DFT results

According to GFN1-xTB (tight binding), GeSi3C3Sn (space group #156) has a cell volume per atom of 14.1 Å3/atom.

According to r2SCAN+D3(BJ), InSnO3 (indium tin oxide) (space group #162) has a cell volume per atom of 17.1 Å3/atom.

According to r2SCAN+rVV10, SnC2N2Se2 (space group #2) has a cell volume per atom of 21.0 Å3/atom.

According to DFT (LDA), CdAlF5 (cadmium aluminum fluoride) (space group #71) has a cell volume per atom of 12.7 Å3/atom.

At the DFT-r2SCAN level, Sn2Ge2SSe3 (space group #139) shows a cell volume per atom of 24.1 Å3/atom.

According to rev-vdW-DF2, POI3 (space group #31) has a cell volume per atom of 36.6 Å3/atom.

At the r2SCAN+rVV10 level, Ni11Si5 (nickel silicide) (space group #221) shows a cell volume per atom of 10.5 Å3/atom.

At the DFT-PBEsol level, Ta3Nb4Fe intermetallic (space group #123) (spin polarisation off) shows a cell volume per atom of 16.6 Å3/atom.

According to DFT-r2SCAN, AgCu3Al3 intermetallic (space group #107) has a cell volume per atom of 13.7 Å3/atom.

According to HISS, Zr3SiN (space group #63) has a cell volume per atom of 16.3 Å3/atom.

According to SevenNet-0 (machine-learned potential), V2NbCu3 intermetallic (space group #123) has a cell volume per atom of 13.6 Å3/atom.

When unstrained Cu2ZnSnS4 (I-4) is measured, the volume is 20.02 Å³/atom (293 K, diffraction). At the vdW-DF2 level, kesterite Cu2ZnSnS4 (uniaxial strain ε = -2.4% along [110]) shows a cell volume per atom of 22.7 Å3/atom.